| compound | space group | case | expt. | method | remark | result |
|---|---|---|---|---|---|---|
| Heusler Fe₂MnSi | - | - | saturation moment per atom 0.575 μB (saturation magnetization) | r2SCANh | in its own antiferromagnetic order | magnetic moment per atom 0.00 μB/atom |
| Ba₃Bi₂TeO₉ | #165 | - | volume 16.41 Å³/atom (diffraction) | DFT-r2SCAN | - | mean atomic volume 16.5 Å³/atom |
| CoP2 | P21/c | on the r2SCAN structure | band gap 0.34 eV (powder, temperature dependence of resistivity) | DD-r2SCANH | - | calculated VBM–CBM gap 0.74 eV |
| Ba₈Sn₄S₁₅ | #29 | - | - | r2SCAN+rVV10 | - | formation energy -1.75 eV/atom |
| Sr₄V₂O₄(Se₂O₅)(SeO₃)₄ | #43 | single point on the r2SCAN geometry | band gap 2.66 eV (powder, UV-vis diffuse reflectance) | HSE06 with spin-orbit coupling | - | calculated VBM–CBM gap 4.14 eV |
| CdMoTeO6 | P-421m | on the r2SCAN+rVV10 structure | band gap 3.59 eV (tetragonal) | r2SCAN0 | - | calculated smallest valence-to-conduction band separation at the same k-point 5.36 eV |
| Ba₂BiFeS₅ | #62 | - | ordered moment 3.78 μB (for Fe, at a low temperature, by neutron diffraction, on a powder) | AM05 | - | spin moment at the Fe site 3.16 μB |
| LiYF4 | I41/a | - | shear modulus 32 GPa, Young's modulus 75 GPa, Poisson's ratio 0.33 (tetragonal), C11 121 GPa (single crystal), C12 60.9 GPa (tetragonal, single crystal, 298 K), C13 52.6 GPa (tetragonal, single crystal, 298 K) | rVV10 | - | rigidity modulus μ of the isotropic aggregate 33.4 GPa; Young's modulus (isotropic average) 88.5 GPa; polycrystalline Poisson's ratio ν 0.325; elastic constant C11 123 GPa; elastic constant C12 54.6 GPa; elastic constant C13 63.2 GPa |